{"formula": "Mn3O4", "sg": "I41/amd", "xc": "r2SCAN+U shifted to the HSE06 gap", "onset of direct absorption at 1 per μm [eV]": 2.80, "calculated onset above band gap [eV]": 0.04, "onset of direct absorption at 10 per μm [eV]": 3.39, "direct absorption at 589 nm [per μm]": 0.00, "efficiency of an ideal solar cell 0.5 μm thick by direct absorption [%]": 6.8}
{"formula": "K3BiHg2O6", "sg": "C2/m", "xc": "r2SCAN", "mean Bader basin volume (K) [Å³]": 18.5, "mean Bader basin volume (Bi) [Å³]": 13.3, "mean Bader basin volume (Hg) [Å³]": 21.0, "mean Bader basin volume (O) [Å³]": 14.7}
{"formula": "Sc₂Au₃Zn intermetallic", "sg": "#164", "xc": "r2SCAN", "electrons per atom (filled shells, Sc 3d)": 2.0, "band centre from the Fermi level (filled shells, Sc 3d) [eV]": -2.65, "electrons per atom (filled shells, Au 5d)": 9.6, "band centre from the Fermi level (filled shells, Au 5d) [eV]": -5.17, "electrons per atom (filled shells, Zn 3d)": 10, "band centre from the Fermi level (filled shells, Zn 3d) [eV]": -7.53}
{"formula": "uranium rhenium silicide U₄Re₇Si₆", "sg": "#229", "xc": "r2SCAN", "formation energy [eV per atom]": -0.48}
{"formula": "scheelite-type silver pertechnetate", "xc": "r2SCAN", "gap slope with pressure [meV/GPa]": -94.3, "calculated gap slope with log volume [eV]": 4.69, "calculated least direct gap slope with log volume [eV]": 3.88, "hydrostatic bulk modulus [GPa]": 49.8}
{"formula": "cesium potassium bismuth arsenide Cs₄K₂BiAs", "sg": "#187", "xc": "r2SCAN+rVV10 shifted to the HSE06 gap", "refractive index at 589 nm (across c)": 0.83, "refractive index at 589 nm (along c)": 2.34}
{"formula": "C18H13NO4", "sg": "P-1", "xc": "r2SCAN", "r2SCAN gap without the coupling [eV]": 2.85}
{"formula": "potassium manganese tin bromide K₃Mn₂SnBr₉", "sg": "#164", "xc": "r2SCAN+U+rVV10", "mean Bader basin volume (K) [Å³]": 25.6, "mean Bader basin volume (Mn) [Å³]": 11.9, "mean Bader basin volume (Sn) [Å³]": 21.6, "mean Bader basin volume (Br) [Å³]": 40.1}
{"formula": "Cu₂Y₂O₂SeS", "sg": "#99", "xc": "r2SCAN", "electrons per atom (filled shells, Se 4p)": 4.9, "band centre from the valence band top (filled shells, Se 4p) [eV]": -3.40, "electrons per atom (filled shells, S 3p)": 4.9, "band centre from the valence band top (filled shells, S 3p) [eV]": -4.16}
{"formula": "Al₂AuIr₂CrTi₂", "sg": "#115", "xc": "r2SCAN", "formation energy [eV per atom]": -0.69}
{"formula": "Sr8Au2N", "sg": "C2/m", "xc": "r2SCAN+rVV10", "field gradient Vzz (N) [×10²¹ V/m²]": -1.34, "field gradient's asymmetry (N)": 0.24, "quadrupole coupling size (N) [MHz]": 0.663, "highest NQR line (N) [MHz]": 0.537}
{"formula": "cesium copper phosphide Cs₂CuP", "sg": "#63", "xc": "r2SCAN+rVV10", "energy above hull [meV/atom]": 0.0, "cohesive energy [eV/atom]": 2.73, "density [g/cm³]": 4.70}
{"formula": "La4PdAgAu2", "sg": "R-3m", "xc": "r2SCAN", "permittivity at 633 nm (ε1)": -1.6, "permittivity at 633 nm (ε2)": 15}
{"formula": "Zr2Si", "sg": "I4/mmm", "xc": "r2SCAN", "volume [Å³ per atom]": 19.5, "experiment": "Zr2Si (I4/mcm): volume 19.29 Å³/atom (diffraction)"}
{"formula": "Mo₂Rh₅Pt intermetallic", "sg": "#38", "xc": "r2SCAN", "volume [Å³ per atom]": 14.2}
{"formula": "Ti₃CuZn₁₂ intermetallic", "sg": "#123", "xc": "r2SCAN", "nearest neighbours (Cu–Zn) [Å]": 2.59, "nearest neighbours (Zn–Zn) [Å]": 2.59, "nearest neighbours (Ti–Zn) [Å]": 2.71}
{"formula": "potassium disilicate", "sg": "#9", "xc": "r2SCAN", "mean electron effective mass [electron masses]": 0.52}
{"formula": "barium gold fluoride BaAu₂F₁₂", "sg": "#1", "xc": "r2SCAN+rVV10", "elastic constant (C11) [GPa]": 36.7, "elastic constant (C12) [GPa]": 13.7, "elastic constant (C13) [GPa]": 12.9, "elastic constant (C22) [GPa]": 38.6, "elastic constant (C23) [GPa]": 11.8, "elastic constant (C33) [GPa]": 33.2}
{"formula": "ordered TiI₁.₅Cl₀.₅", "sg": "#31", "xc": "r2SCAN+U+rVV10", "net magnetic moment [μB per atom]": 0.00}
{"formula": "In₆Cs₂Ge₃Te₁₄", "sg": "#164", "xc": "r2SCAN+rVV10", "energy above hull [meV/atom]": 0.0, "cohesive energy [eV/atom]": 3.09, "density [g/cm³]": 5.22, "formation energy with spin-orbit coupling [eV/atom]": -0.497, "experiment": "density 5.3 g/cm³ (trigonal, X-ray density)"}
{"formula": "AgLiSiF₆", "sg": "#163", "xc": "r2SCAN", "hole mass (in the ab plane) [m_e]": 7.7, "hole mass (along c) [m_e]": 3.8}
{"formula": "V2WRu9", "sg": "R3m", "xc": "r2SCAN", "volume [Å³ per atom]": 13.7}
{"formula": "PdPb₂ intermetallic", "sg": "#140", "xc": "r2SCAN", "nearest neighbours (Pd–Pd) [Å]": 2.95, "nearest neighbours (Pd–Pb) [Å]": 2.98}
{"formula": "Rh₅Ir intermetallic", "sg": "#12", "xc": "r2SCAN", "plasma frequency [eV]": 8.46, "rms Fermi velocity [×10⁵ m/s]": 5.65, "resistivity times mean free path [×10⁻¹⁶ Ω m²]": 4.12, "lowest plasma frequency [eV]": 8.27, "highest plasma frequency [eV]": 8.64, "resistivity times mean free path along best axis [×10⁻¹⁶ Ω m²]": 3.99}